Computed values

[PBEsol+D3(BJ)] LaLuGeI2, freestanding sheet, bilayer, 180° twist, I on top of Ge (remark: doubtful: the gap is so narrow that the bands may be crossed or inverted): theoretical VBM–CBM gap = 0.06 eV
[HSE06@PBE] ordered InI0.5Br0.5 (Amm2), superlattice, 1/1 stacking: theoretical VBM–CBM gap = 1.18 eV
[r2SCAN+D4] In2NSb (P-4m2) (remark: doubtful: it includes the strain energy of another functional's geometry): ΔEf = 0.16 eV/atom
[rigid-ion Morse (force field)] SrCaCo2O4 (P4/mmm), 1 + 1 superlattice (remark: doubtful: it relaxed to a cell whose proportions differ from the given one's by over 8%): average volume per atom = 13.1 Å³/atom
[PBE] MgCd2ZnTe4 (Cm): ΔEf = -0.55 eV/atom
[LDA] MoSeTe, freestanding sheet (remark: doubtful): ionization energy = 5.61 eV
[SevenNet-l3i5 (machine-learned potential)] GaBNAs (P3m1): ΔEf = -0.19 eV/atom
[PBE+D3(BJ)] HfSn3Se4S4 (Cm), 2 + 2 superlattice: ΔEf = -0.68 eV/atom
[PBE] ordered Ba1.5Sr0.5Bi (Immm): average DOS within approximately ±0.4 eV of the Fermi level = 0.522 states/eV per atom
[HSE06] BiSbSe3, freestanding sheet, parallel-stacked bilayer with Se directly above non-interfacial Se (remark: doubtful): electron affinity χ = 5.01 eV
[r²SCAN] AlIn2GaN4 (Cm), superlattice, 1/1 stacking: orientationally averaged effective hole mass (harmonic average) = 0.334 m_0
[PBEsol] Ba2TaSnO6 (Fm-3m), superlattice, 1/1 stacking: ΔEf = -2.63 eV/atom
[rev-vdW-DF2] Sn4S3Se4Te (P3m1): average volume per atom = 25.7 Å³/atom
[PBE] YCu2SiGe (I4mm): average DOS within approximately ±0.4 eV of the Fermi level = 0.230 states/eV per atom
[HSE06@PBE] GeBi2Te4, freestanding sheet, bilayer, 0° twist, Te atop Te: ionization energy = 5.30 eV
[HSE06] WSTe, freestanding sheet, parallel-stacked bilayer, S on top of W (remark: doubtful): electron affinity χ = 2.90 eV
[PBEsol] NaMgAs (P4/nmm): a-axis lattice constant = 4.376 Å, unit-cell parameter c = 7.119 Å, crystal density = 2.978 g/cc, average nearest-neighbor distance ⟨dNN⟩ = 2.775 Å, mean interatomic distance between arsenic and its 9 nearest neighbouring atoms = 2.974 Å; vs lab value: a = 4.417, c = 7.13 Å (diffraction)
[LDA] InGaNAs (Pc), superlattice, 2/2 stacking: ΔEf = -0.15 eV/atom
[MACE-MPA-0 (machine-learned potential)] CoNiSi2Ge2 (R3m), superlattice, 4/4 stacking: G_VRH = 48.66 GPa, isotropic Young's modulus in the Voigt–Reuss–Hill (VRH) scheme = 131.6 GPa, isotropic Poisson ratio (VRH) = 0.352, longitudinal sound velocity vl (polycrystalline) = 5.876 km/s, transverse wave speed cT in a polycrystalline solid = 2.809 km/s, Debye temperature from elastic constants = 387.3 K
[PBEsol] GaAlCO (P3m1): ΔEf = -0.76 eV/atom
[PBE+D3(BJ)] Cd4S2TeSe (P-4m2), superlattice, 3/3 stacking (remark: doubtful: it includes the strain energy of another functional's geometry): ΔEf = -0.54 eV/atom
[PET-OMat-S+D3(BJ) (machine-learned potential)] BiSbSe2Te, freestanding sheet, bilayer, 180° twist, Se on top of Te: bilayer binding energy = 0.350 J/m2
[vdW-DF-cx] InS, freestanding sheet: ionization energy = 6.30 eV
[rev-vdW-DF2] NbS2, freestanding sheet: ΔEf = -1.13 eV/atom
[PET-OMAD-S (machine-learned potential)] B2PSb (R3m): average volume per atom = 14.6 Å³/atom
[LDA] PtNiGe2 (Pmc21): average volume per atom = 14.4 Å³/atom
[LDA] MoWS2Se2 (P-6m2), superlattice, 1/1 stacking: theoretical VBM–CBM gap = 0.58 eV; vs lab value: MoWS2Se2 (alloy, P63/mmc): optical gap = 1.74 eV (nanostructure, UV-Vis absorbance)
[PBEsol] Cu2RhNiAl4 (Pmm2): theoretical VBM–CBM gap = 0.00 eV
[PBE] WVN2 (Pmma): average DOS within approximately ±0.4 eV of the Fermi level = 0.483 states/eV per atom
[PET-OMat-S (machine-learned potential)] Ti4CoNiCu2 (P21/m), superlattice, 2/2 stacking: G_VRH = 57.99 GPa, isotropic Young's modulus in the Voigt–Reuss–Hill (VRH) scheme = 152.4 GPa, isotropic Poisson ratio (VRH) = 0.314, longitudinal sound velocity vl (polycrystalline) = 5.732 km/s, transverse wave speed cT in a polycrystalline solid = 2.983 km/s, Debye temperature from elastic constants = 413.4 K
[PBEsol] Ga6P5As (Cm): orientationally averaged effective hole mass (harmonic average) = 0.188 m_0
[PBE] Hf2SiGeO8 (I-4) (remark: doubtful: it includes the strain energy of another functional's geometry): ΔEf = -2.83 eV/atom